Within PBEsol, MAX phase Zr2BSe is found to have a phonon-limited resistivity along the most conductive direction at 300 K of 24.36 uOhm cm, a ρ_max/ρ_min over crystal directions of 3.29, an electron-phonon resistivity at 77 K in the Ziman approximation of 3.46 uOhm cm, a phonon-limited (1/ρ)(dρ/dT) at T = 300 K of 0.42 % per K, a τ_Drude(300 K) of 10.2 fs and a PBEsol plasma energy of 3.88 eV.

Within HSE06, RbCdVSe4 (space group I-4) is found to have a calculated E_gap of 1.8 eV.

Within PBE, MgCu2Ga (space group Fm-3m) is found to have a V/N of 14 Å³ per atom.

Within r²SCAN, TiHCl (space group Pmmn) is found to have a lowest principal plasma energy of 0.39 eV, a solar absorptance of a flat surface of 62 %, a Q_LSP (−ε′/ε″) at 633 nm of 0.00, a R at 633 nm of 31 %, a T_vis (daylight, 10 nm thick film) of 44 % and a reflectance difference between polarizations at 633 nm of 1 points.

Li4TiGeO6 (space group C2/c) was studied in r²SCAN, where its magnetic moment per atom equals 0.0 μB/atom.

Y5PdTe4 (space group Cmcm) was studied in r²SCAN, where its V/N equals 28 Å³ per atom.

Ba2HgP2 (space group Ibam) was studied in r²SCAN, where its ρ equals 5.72 g/cm³, its decomposition energy (negative if stable) equals 83 meV/atom and its E_coh equals 3.19 eV per atom.

NaH (space group Fm-3m) was studied in r²SCAN, where its V/N equals 14 Å³ per atom. In the lab, NaH (Fm-3m) shows a volume of 14.53 Å³/atom (diffraction).

Within r²SCAN, Be3ZnPo4 (space group I-42m) is found to have an E_f of -0.2 eV per atom.

Within r²SCAN, LiRu (space group Pm-3m) is found to have a maximum local moment m_max of 1.51 Bohr magnetons, a Js of 0.74 T, a modulus of the electron spin polarization P(EF) of 37 % and an energy by which FM order is favored over the best competing order of 14.8 meV per magnetic atom.

Within r2SCAN+rVV10, La2IrI (space group R-3m) is found to have a ρ of 7.81 g/cm³, a decomposition energy (negative if stable) of 29 meV/atom, an E_coh of 5.58 eV per atom and a total DOS at the Fermi energy of 0.37 per eV per atom.

Within HSE06, enargite-type Cu3PSe4 is found to have a calculated Eg^dir of 1.10 eV. Experimentally, Cu3PSe4 (Pmn21) has a band gap of 1.35 eV (optical band gap).

K3Cu4S4 (space group P2/m) was studied in r2SCAN+rVV10, for the best-conducting or the mean polarisation, where its ħω_p of the lowest plasmon (most conductive polarisation or polarisation average) equals 1.61 eV.

MgS3 (space group Fdd2) was studied in r²SCAN, where its ρ equals 2.45 g/cm³, its decomposition energy (negative if stable) equals 178 meV/atom and its E_coh equals 3.30 eV per atom.

Nd2Ge2O7 (space group P21/c) (temperature: 300) was studied in Boltzmann equation in PET-OMat, on a structure that the potential relaxed and DFT didn't, where its ratio of coherences' conductivity κC to total lattice thermal conductivity at 300 K (Boltzmann equation, machine-learned force field) equals 20 %, its fraction of the scattering of heat-carrying phonons arising from four-phonon (4ph) processes at 300 K in a Boltzmann transport calculation with a machine learning interatomic potential (MLIP) equals 3 % and its phonon mean free path at 50% cumulative lattice thermal conductivity at 300 K (BTE, machine-learning potential) equals 13.3 nm.

YCd2In (space group Fm-3m) was studied in PBEsol, where its V/N equals 23 Å³ per atom.